Simulation summary

- In2AlP2As in Imm2, on the lattice of In2GaP2As: PBE0@PBE calculated E_g 2.43 eV
- nickel(II) oxide, sheet, +1.5% biaxial strain in its plane: GGA-PBE DOS within ~0.2 eV of E_F 0.658 states/eV per atom, electron spin polarization in an energy window around E_F -43.12 %, largest local spin magnetic moment μ_spin 0.897 μ_B
- orthorhombic W2GeSi3 in Amm2, +3% biaxial strain in the (100) plane: PBE+SOC DOS within ~0.2 eV of E_F 0.158 states/eV per atom
- monoclinic MgZn3O4 in Cm: GGA-PBE formation energy per atom -1.75 eV per atom
- trigonal CaZn2Sb2 in P-3m1, at 1.5 GPa: PET-OMAD-S (machine-learned potential) mean atomic volume 24.0 Å³/atom [experiment: CaZn2Sb2 (P-3m1) at ambient pressure: volume = 25.50 Å³/atom (diffraction)]
- hexagonal boron phosphide in P-6m2: DFT-LDA minimum optical phonon frequency ω_min at the Γ point (imaginary modes negative) 41.14 cm-1
- orthorhombic KSc2CrF10 in Pmma: PBE+U a-axis lattice constant 7.889 Å, cell length b 7.589 Å, c 6.578 Å
- Ni3Te2 in P21/m, +1% biaxial strain in the (001) plane: GGA-PBEsol mean atomic volume 16.8 Å³/atom [experiment: unstrained Ni3Te2 (P21/m): volume = 17.41 Å³/atom (diffraction)]
- α-Sn in Fd-3m, -1.5% biaxial strain in the (001) plane: GGA-PBEsol DOS within ~0.2 eV of E_F 0.068 states/eV per atom, strain energy per atom 2.901 meV per atom, average in-plane stress (tensile positive) -0.923 GPa
- Ce2AuO4 in I4/mmm: WC net magnetization 0.23 Bohr magnetons per atom
- tetragonal HfSi5N8 in I-4: PET-OMat-S (machine-learned potential) G_Hill 62.54 GPa, Young's modulus (Voigt–Reuss–Hill average) 171.4 GPa, elastic stiffness constant C11 267.7 GPa, elastic stiffness constant C12 250.3 GPa, elastic stiffness constant C13 171.6 GPa, elastic stiffness constant C33 271.9 GPa
- hexagonal tungsten mononitride in P63mc: PET-OMat-S (machine-learned potential) formation energy per atom -0.17 eV per atom [experiment: WN (phase not stated): formation enthalpy = -24 kJ/mol]